{"formula": "orthorhombic SrSnO3", "sg": "Imma", "case": "(001) plane strained biaxially by -4.5%, remaining dimensions unchanged", "xc": "LAK", "computed band gap [eV]": 3.96, "measured": "unstrained SrSnO3 (Pnma): band gap 4.1 eV"}
{"formula": "orthorhombic SiO2", "sg": "Imma", "case": "+1.6% biaxial strain parallel to (100)", "xc": "r²SCAN", "computed band gap [eV]": 6.12, "measured": "unstrained SiO2 (α-quartz, P3121): band gap 8.9 eV"}
{"formula": "monoclinic GaAl2AsSb2", "sg": "Pm", "case": "under +0.75% shear between [010] and [100]", "xc": "HSE06@PBE", "computed band gap [eV]": 1.03}
{"formula": "trigonal Hg2ZnS2Se", "sg": "P3m1", "xc": "HSE", "computed band gap [eV]": 0.44}
{"formula": "orthorhombic RuCo7", "sg": "Cmm2", "xc": "GGA-PBEsol", "computed band gap [eV]": 0.00}
{"formula": "cubic ordered NaTa0.5Nb0.5O3", "sg": "Fm-3m", "xc": "PBE0@PBE", "computed band gap [eV]": 4.47}
{"formula": "CdZnS2", "sg": "P3m1", "case": "-2% biaxial strain in the (11-20) plane", "xc": "HSE06@PBE", "computed band gap [eV]": 2.46}
{"formula": "orthorhombic Sr2TiPbO6", "sg": "Amm2", "xc": "r²SCAN", "computed band gap [eV]": 1.24}
{"formula": "ε-LiV2O5", "xc": "HSE", "computed band gap [eV]": 1.00}
{"formula": "rhombohedral PbTiSb2", "sg": "R3m", "xc": "vdW-DF-cx", "computed band gap [eV]": 0.00}
{"formula": "trigonal Cu2ScGaO4", "sg": "P-3m1", "xc": "GW (G₀W₀@PBE)", "computed band gap [eV]": 1.96}
{"formula": "tetragonal ordered Al0.75Ga0.25Te", "sg": "I422", "case": "at 3 GPa", "xc": "HSE", "computed band gap [eV]": 0.00}
{"formula": "H2SeO3", "sg": "P1", "case": "at 4 GPa", "xc": "PBE0@PBE", "computed band gap [eV]": 6.50}
{"formula": "1T-HfSe2", "sg": "P-3m1", "case": "+1.5% biaxial strain in the (0001) plane, other dimensions held", "xc": "GW (G₀W₀@LDA)", "computed band gap [eV]": 0.87, "measured": "unstrained HfSe2 (1T octahedral layered, P-3m1): band gap 1.13 eV"}
{"formula": "rhombohedral Cs2HfBr3I3", "sg": "R3m", "xc": "GGA-PBEsol", "computed band gap [eV]": 2.33}
{"formula": "tetragonal ScPb2SbO6", "sg": "P4/mmm", "case": "+1.2% biaxial strain parallel to (100)", "xc": "HSE", "computed band gap [eV]": 3.34}
{"formula": "Mg3Zn2O5", "sg": "C2/m", "case": "+0.8% biaxial strain in the (001) plane", "xc": "GGA-PBE", "computed band gap [eV]": 2.34}
{"formula": "NbTiS4", "sg": "P-6m2", "case": "+3.38% shear strain between [11-20] and [1-100]", "xc": "LDA", "computed band gap [eV]": 0.00}
{"formula": "orthorhombic ordered Hf0.5Zr0.5NbO4", "sg": "C222", "xc": "HSE", "computed band gap [eV]": 0.00}
{"formula": "WSSe", "sg": "P-3m1", "case": "+2.4% biaxial strain in the (0001) plane, other dimensions held", "xc": "GFN1-xTB (tight binding)", "computed band gap [eV]": 1.29, "measured": "WSSe (P3m1): optical gap 1.9 eV (film, 1 layer, 0 K, photoluminescence)"}
{"formula": "monoclinic ordered Hf0.75Ti0.25O2", "sg": "P2/m", "case": "at 6 GPa", "xc": "GW (G₀W₀@PBE)", "computed band gap [eV]": 4.14}
{"formula": "SnSSe", "sg": "Cc", "xc": "rSCAN", "computed band gap [eV]": 1.47, "measured": "SnSSe (alloy, P-3m1): band gap 1.59 eV (nanostructure, diffuse reflectance)"}
{"formula": "BaF2", "sg": "Fm-3m", "case": "on the lattice of SrF2", "xc": "GW (G₀W₀@PBE)", "computed band gap [eV]": 10.28, "measured": "unstrained BaF2 (fluorite, Fm-3m): band gap 10.59 eV (low temperature)"}
{"formula": "rhombohedral Mg2AsCl", "sg": "R3m", "case": "-3% biaxial strain parallel to (0001)", "xc": "HSE", "computed band gap [eV]": 0.53}